{"formula": "rhombohedral CaSrNaKCl6", "sg": "R3, no. 146", "case": "using the KNaSrCaBr6 cell parameters", "xc": "AM05", "calculated Eg (direct) [eV]": 5.015}
{"formula": "monoclinic Al2Ga2NP3", "sg": "Cm, no. 8", "xc": "DFT-HSE06", "E_form [eV atom⁻¹]": -0.59}
{"formula": "L12 Cu3Au", "sg": "Pm-3m, no. 221", "case": "strained +3.6% in shear between [001] and [110]", "xc": "EAM (force field)", "E_strained − E_unstrained [meV per atom]": 4.125, "shearing stress [GPa]": 2.831}
{"formula": "tetragonal AgY5Se8", "sg": "I-4, no. 82", "xc": "DFT-r2SCAN", "calculated E_gap [eV]": 1.84}
{"formula": "rhombohedral Ta2TiSiC4", "sg": "R3m, no. 160", "xc": "MS-B86bl", "remark": "doubtful: it includes the strain energy of another functional's geometry", "E_form [eV atom⁻¹]": -0.33}
{"formula": "coesite (SiO2)", "sg": "C2/c, no. 15", "case": "-2.4% [001] uniaxial strain", "xc": "DFT-HSE06", "a [angstrom]": 7.151, "lattice constant b [angstrom]": 12.49, "lattice parameter c [angstrom]": 7.011, "density ρ [g/cm^3]": 2.910, "average nearest-neighbor distance [angstrom]": 1.608, "minimum first-shell distance around Si [angstrom]": 1.598, "measured": "SiO2 (C2/c): a = 7.146, b = 12.392, c = 7.178 Å (single crystal, single-crystal X-ray diffraction, on the paper's own axes); unstrained SiO2 (α tridymite, C2/c): density 2270 kg/m³"}
{"formula": "monoclinic Ni2Pd3Co4", "sg": "C2/m, no. 12", "xc": "PET-OMat-S (machine-learned potential)", "Voigt–Reuss–Hill shear modulus [GPa]": 71.74, "Hill-averaged Young's modulus [GPa]": 187.6, "Poisson's ratio (Hill)": 0.308, "longitudinal sound velocity vl (polycrystalline) [km s⁻¹]": 5.095, "transverse wave speed cT in a polycrystalline solid [km s⁻¹]": 2.685, "θD^el [K]": 385.4}
{"formula": "AsSe", "sg": "P21/c", "case": "at 2 GPa", "xc": "r2SCAN+D3(BJ)", "longest Se–X distance (X = first-shell neighbor) [angstrom]": 2.408, "relative volume change [%]": -9.497}
{"formula": "trigonal AlBaAsPO8", "sg": "P3m1, no. 156", "case": "strained +5.4% in shear between [1-100] and [0001]", "xc": "DFT-HSE06", "density of states within about 0.4 eV of the Fermi energy [states/eV per atom]": 0.387, "E_strained − E_unstrained [meV per atom]": 1.506, "shearing stress [GPa]": 1.029}
{"formula": "KAg3ZrSe2S2", "sg": "Cmm2", "xc": "DFT-PBEsol", "mean atomic volume [Å³ per atom]": 26.5}
{"formula": "CrNi3Al2", "sg": "Cmmm", "xc": "DFT-PBEsol", "density of states within about 0.2 eV of the Fermi energy [states/eV per atom]": 0.566, "spin polarization P close to the Fermi level [%]": -0.62, "maximum site-projected spin moment [μB]": 2.493, "magneto-crystalline anisotropy energy per atom (positive values indicate an easy axis) [meV per atom]": 0.003, "E_MCA/V (easy axis positive) [MJ/m³]": 0.040, "local orbital moment on the most magnetic species [μB]": -0.001}
{"formula": "monoclinic Pt6Cd2Si", "sg": "C2/m, no. 12", "xc": "PET-OMat-S (machine-learned potential)", "E_form [eV atom⁻¹]": -0.37}
{"formula": "monoclinic AuAgPd8", "sg": "P2/m, no. 10", "xc": "SCAN", "density of states within about 0.2 eV of the Fermi energy [states/eV per atom]": 1.652}
{"formula": "Cs2AgAuSe2", "sg": "P-6m2", "case": "on the lattice of Cs2AgAuTe2", "xc": "DFT-HSE06", "calculated E_gap [eV]": 0.00}
{"formula": "rhombohedral CsIO3", "sg": "R3m, no. 160", "case": "under biaxial strain of -0.8% in the (0001) plane", "xc": "DFT-r2SCAN", "remark": "doubtful: two programs disagree under PBEsol", "electron effective mass [m0]": 0.60}
{"formula": "rhombohedral CuPdPt2Mg4", "sg": "R-3m, no. 166", "xc": "PET-OMat-S (machine-learned potential)", "remark": "without LO-TO splitting", "highest phonon wavenumber at q = 0 (without LO–TO splitting) [cm⁻¹]": 294}
{"formula": "tetragonal FePO4", "sg": "I41/a, no. 88", "case": "external pressure of 6 GPa", "xc": "mTASK", "magnetization M [Bohr magnetons per atom]": 0.83}
{"formula": "tetragonal Cd3Fe4Ge", "sg": "P4/mmm, no. 123", "xc": "DFT-r2SCAN", "remark": "doubtful: it relaxed to a cell whose proportions differ from the given one's by over 8%", "min. optical phonon freq. at Γ (imag. as negative) [cm⁻¹]": 31.38}
{"formula": "orthorhombic AgH2PO4", "sg": "Fdd2, no. 43", "xc": "DFT-PBEsol", "calculated Eg (direct) [eV]": 2.926}
{"formula": "tetragonal FeK3O4", "sg": "I4/mmm, no. 139", "xc": "DFT-HSE06", "maximum site-projected spin moment [μB]": 3.174}
{"formula": "tetragonal Y3Ag4SbO4S4", "sg": "I4mm, no. 107", "case": "using the Ag4Bi3SbO4S4 cell parameters", "xc": "DFT-r2SCAN", "harmonic mean of the directional hole effective masses [m0]": 1.048}
{"formula": "monoclinic MoSr3O6", "sg": "C2/m, no. 12", "case": "-2.25% [010] uniaxial strain", "xc": "DFT-HSE06", "calculated Eg (direct) [eV]": 3.900, "E_strained − E_unstrained [meV per atom]": 3.167, "uniaxial stress (tension positive) [GPa]": -2.926}
{"formula": "orthorhombic Bi2Ba2O5", "sg": "Ima2, no. 46", "case": "under biaxial strain of -1.5% in the (001) plane", "xc": "DFT-HSE06", "lattice strain perpendicular to the (001) planes [%]": 1.150}
{"formula": "monoclinic NiC2N2SeS", "sg": "Cm, no. 8", "case": "spiral magnetic structure, 120° turn angle", "xc": "rev-vdW-DF2", "average nearest-neighbor distance [angstrom]": 1.438}
{"formula": "tetragonal In5IrHf", "sg": "P4/mmm, no. 123", "xc": "r2SCAN+D3(BJ)+SOC", "E_form [eV atom⁻¹]": -0.22}
{"formula": "MgSc2O", "sg": "R-3m", "xc": "DFT (LDA)", "E_form [eV atom⁻¹]": -1.77}
{"formula": "orthorhombic InPd2Pt3", "sg": "Fddd, no. 70", "case": "external pressure of 7.5 GPa", "xc": "DFT-PBEsol", "calculated E_gap [eV]": 0.00}
{"formula": "tetragonal Ir3Mn", "sg": "I4/mmm, no. 139", "case": "spiral magnetic structure, 120° turn angle", "xc": "DFT-PBEsol", "average nearest-neighbor distance [angstrom]": 2.669}
{"formula": "monoclinic ZrYBa2O6", "sg": "C2/m, no. 12", "case": "external pressure of 10 GPa", "xc": "DFT-r2SCAN", "longest Zr–X distance (X = first-shell neighbor) [angstrom]": 2.065, "relative volume change [%]": -6.850}
{"formula": "triclinic C10H10Br2N2", "sg": "P-1, no. 2", "case": "external pressure of 3 GPa", "xc": "rVV10", "electron effective mass [m0]": 2.00}
{"formula": "trigonal WTiZrTe6", "sg": "P-31c, no. 163", "xc": "r2SCAN+rVV10", "E_form [eV atom⁻¹]": -0.55}
{"formula": "Y3C2", "sg": "R-3m", "xc": "DFT-r2SCAN", "density of states within about 0.2 eV of the Fermi energy [states/eV per atom]": 0.265}